First-principles data

At the PBEsol level, Cd4S2SeTe (P3m1) shows a volume per atom of 27.8 Å³/atom.
According to HSE06+D3(BJ), SiC (Cmmm, no. 65) ((001) plane strained biaxially by +0.8%) has a volume per atom of 14.3 Å³/atom. In experiments on unstrained SiC (R3m), the volume is 10.36 Å³/atom (diffraction).
According to LDA, TiTe2 (Fd-3m, no. 227) has a volume per atom of 26.1 Å³/atom. Measurements on TiTe2 (P-3m1) find a volume of 26.76 Å³/atom (diffraction).
According to LDA, RuCoNiAl3 (P4mm) (-1% biaxial strain in the (001) plane) has a volume per atom of 11.7 Å³/atom.
At the MS-B86bl level, BaSi2 (P6/mmm) (-2% biaxial strain in the (11-20) plane) shows a volume per atom of 24.4 Å³/atom. Experiment gives unstrained BaSi2 (P6/mmm) a volume of 26.87 Å³/atom (diffraction).
At the HSE06 level, Co3Ni2 (C2/m, no. 12) (remark: doubtful: the cell isn't fully relaxed) shows a volume per atom of 11.4 Å³/atom.
According to rMS-RPBEl, Mg3Y2La (P4/mmm, no. 123) has a volume per atom of 29.3 Å³/atom.
According to MACE-MPA-0 (machine-learned potential), InBiTe2 (R3m, no. 160) has a volume per atom of 35.8 Å³/atom.
According to PET-OMAD-S (machine-learned potential), ScPt2In (P4/mmm, no. 123) has a volume per atom of 17.3 Å³/atom.
At the HSE06 level, CuGeP2 (I-42d, no. 122) shows a volume per atom of 18.8 Å³/atom.
At the r²SCAN level, Sr2InNbO6 (Fm-3m, no. 225) shows a volume per atom of 13.7 Å³/atom. In the lab, Sr2InNbO6 (P21/c) shows a volume of 13.35 Å³/atom (diffraction).
At the r²SCAN level, Fe2In3 (P-3m1, no. 164) shows a volume per atom of 19.2 Å³/atom.
At the HSEsol level, LaNi2P2 (I4/mmm, no. 139) shows a volume per atom of 14.7 Å³/atom. In experiments on LaNi2P2 (I4/mmm), the volume is 15.47 Å³/atom (diffraction).
According to CHGNet 0.3.0 (machine-learned potential), ZnCd3S3Se (P3m1, no. 156) (at a pressure of 1 GPa) has a volume per atom of 25.0 Å³/atom.
At the HSE06 level, K2AgIrCl6 (P-3m1, no. 164) shows a volume per atom of 29.0 Å³/atom.
According to PBEsol, Na2InGaSe4 (I-4, no. 82) (at a pressure of 1.5 GPa) (remark: doubtful: it relaxed to a cell whose proportions differ from the given one's by over 8%) has a volume per atom of 26.1 Å³/atom.